DFT results

| Compound | Symmetry | Case | Theory | Remark | Result | expt. |
|---|---|---|---|---|---|---|
| Zn<sub>4</sub>Se<sub>3</sub>Te | Pmm2, #25 | sulfur at the tellurium position, 1 in 4 | rVV10 | - | substitution energy E<sub>sub</sub> -0.77 eV | - |
| InGaSSe<sub>2</sub> | R3m, #160 | two-dimensional crystal, 1 layer | vdW-DF2 | - | formation energy from the elements -0.53 eV per atom | - |
| WMoS<sub>4</sub> | Cmm2, #35 | two-dimensional crystal, 2 layers | HSEsol | - | calculated energy band gap 1.78 eV | WMoS4 (alloy, P63/mmc): optical gap = 1.87 eV (1 layer, reflectance contrast at room temperature) |
| NiGe<sub>4</sub> | P4/nbm, #125 | - | HSE06 | doubtful | electronic DOS in a window of about ±0.2 eV centered on the Fermi energy 0.272 states/eV per atom | - |
| Ni<sub>6</sub>Au<sub>2</sub>Cu<sub>2</sub>In<sub>5</sub> | P3m1, #156 | cobalt at the nickel position (site 2 of 6), 1 in 18 | r2SCAN | - | a-axis lattice constant 4.215 Å; unit-cell parameter c 15.72 Å; average nearest-neighbor distance at the 11-coordinate dopant site 2.615 Å; change in cell volume per atom 0.358 % | - |
| Sc<sub>2</sub>GeS | R-3m, #166 | (10-10) facet, 4.3 Å film | HISS+SOC | doubtful: it includes the strain energy of another functional's geometry | surface energy γ 1.19 J/m^2 | - |
| Pt3Ni4 | R3m | (11-20) surface, 4.0 Å film | PBEsol | - | calculated energy band gap 0.00 eV | - |
| Ba<sub>2</sub>Ca<sub>3</sub>Ag<sub>2</sub> | C2/m, #12 | (001) facet, 8.8 Å film | r2SCAN+SOC | - | electronic DOS in a window of about ±0.2 eV centered on the Fermi energy 0.845 states/eV per atom | - |
| Rb2Sr4Bi2O9F | Cm | far pair | SevenNet-0 (machine-learned potential) | doubtful: the cells may differ in a second way, such as a distortion that only some of them made, so their differences needn't come from the stated change | pair interaction energy E<sub>int</sub> (negative values indicate attraction) -0.653 eV | - |
| BeZnTe<sub>2</sub> | Cm, #8 | - | r2SCAN+SOC | - | directionally averaged hole effective mass (harmonic mean) 0.265 mₑ | - |
| Nb2CSSe | P3m1 | N substituting for C, 1 in 7 | r2SCAN+D3(BJ) | - | substitution energy E<sub>sub</sub> -0.86 eV | - |
| La3MnRu5Sb6 | Cmm2 | close pair | PBEsol+DMFT | - | maximum PM-phase persistent d-shell moment 3.253 μB; largest instantaneous d-electron local moment 3.440 μB | - |
| Mo3VTeSSe6 | Pm | - | MACE-MPA-0 (machine-learned potential) | doubtful: it includes the strain energy of another functional's geometry | formation energy from the elements -0.63 eV per atom | - |
| Sr<sub>3</sub>CoC<sub>3</sub>P<sub>2</sub>N | Pm, #6 | - | HSE06 | - | CBM effective mass 1.82 mₑ | - |
| Al<sub>2</sub>SSe<sub>2</sub> | I4<sub>1</sub>md, #109 | neutral sulfur-site vacancy, 30-atom cell | r2SCAN | - | average outward relaxation of the first-neighbor shell around the defect -0.177 Å; maximum change in position of a host atom 0.194 Å | - |
| Zn<sub>2</sub>In<sub>2</sub>O<sub>5</sub> | R3m, #160 | selenium at the oxygen position (site 5 of 5), 1 in 20 | HISS | - | calculated maximum gap around the Fermi energy 2.369 eV; calculated occupied-unoccupied gap 2.369 eV | Zn2In2O5 (phase not stated): band gap = 2.9 eV (3.6e+20 carriers per cm³) |